| compound | symmetry | theory | largest atomic spin magnetic moment [μB] | experimental value |
|---|---|---|---|---|
| Ca2Mn3O8 | C2/m, monoclinic | PBE+U | 3.140 | ordered moment 2 μB (for Mn, 4 K, neutron powder diffraction) |